Formula; Space group; System; Method; Remark; Result; measured
Cd4SnSe5; #82; +3% isotropic strain within the (001) plane; SG4; -; calculated smallest direct gap 1.434 eV; -
Cu3FrS2; #164; -; hybrid DFT (HSE06); -; calculated smallest direct gap 2.904 eV; -
NbSc2LiO6; #146; -; DFT (PBEsol); -; calculated smallest direct gap 3.912 eV; -
PtNaPS4; #140; under 0.5 GPa; B1WC; -; calculated smallest direct gap 2.815 eV; -
Zn2CaO3; #71; -; DFT-LDA; -; calculated smallest direct gap 2.072 eV; -
HgTl2PbCl4; C2/m; -3% biaxial strain in the (100) plane; GW (G₀W₀@HSE06); -; calculated smallest direct gap 3.947 eV; -
Na2Pd3O4; Immm; -; hybrid DFT (HSE06); -; calculated smallest direct gap 1.968 eV; -
AcLaLi4K2As4; #12; -0.5% isotropic strain within the (001) plane; hybrid DFT (HSE06); -; calculated smallest direct gap 1.495 eV; -
Hg3Mg2SeTe4; #160; -; hybrid DFT (HSE06); -; calculated smallest direct gap 0.448 eV; -
Ge2TeSe4S2; #5; [010] axis strained by -3%, remaining dimensions unchanged; hybrid DFT (HSE06); doubtful; calculated smallest direct gap 1.037 eV; -
AgSbF6; R-3; -; HISS; -; calculated smallest direct gap 5.144 eV; -
BaCaSe2; #166; -; DD-PBE0; -; calculated smallest direct gap 3.556 eV; -
AlSc3O6; R3; -; hybrid DFT (HSE06); -; "calculated smallest direct gap 6.388 eV; hole mass (harmonic mean over directions) 1.251 m_e"; -
TiIrSb; F-43m; on the lattice of TiIrBi; hybrid DFT (HSE06); -; calculated smallest direct gap 2.340 eV; unstrained TiIrSb (F-43m): smallest direct gap = 2.4 eV (powder, diffuse reflectance)
Hf3SiO8; P-43m; on the lattice of Hf3GeO8; DD-RSH-CAM; -; calculated smallest direct gap 7.066 eV; -
Al7P6As; #160; -; hybrid DFT (HSE06); -; calculated smallest direct gap 3.044 eV; -
HfF4; #43; -; hybrid DFT (HSE06); -; calculated smallest direct gap 9.180 eV; -
stannite Cu2HgGeS4; I-42m; -; TASK; -; calculated smallest direct gap 0.709 eV; Cu2HgGeS4 (high-temperature orthorhombic, Pmn21): band gap = 1.6 eV
Mg2BeS3; Cc; -; DFT (r2SCAN); -; calculated smallest direct gap 4.070 eV; -
beta-Y2Si2O7; C2/m; +2% biaxial strain in the (001) plane, other dimensions held; revTPSS; -; calculated smallest direct gap 4.848 eV; -
NbYO4; #13; -1.2% axial strain in the [100] direction; DFT (r2SCAN); -; calculated smallest direct gap 4.196 eV; unstrained NbYO4 (monoclinic fergusonite, C2/c): band gap = 4.55 eV (powder, UV-vis diffuse reflectance)
Ag2AlBSe4; I-4; -; hybrid DFT (HSE06); -; calculated smallest direct gap 2.405 eV; -
Pb2TeCl2; #164; -; WC; -; calculated smallest direct gap 1.286 eV; -
Hg2MgSe2Te; #44; -; MGGAC; -; calculated smallest direct gap 1.250 eV; -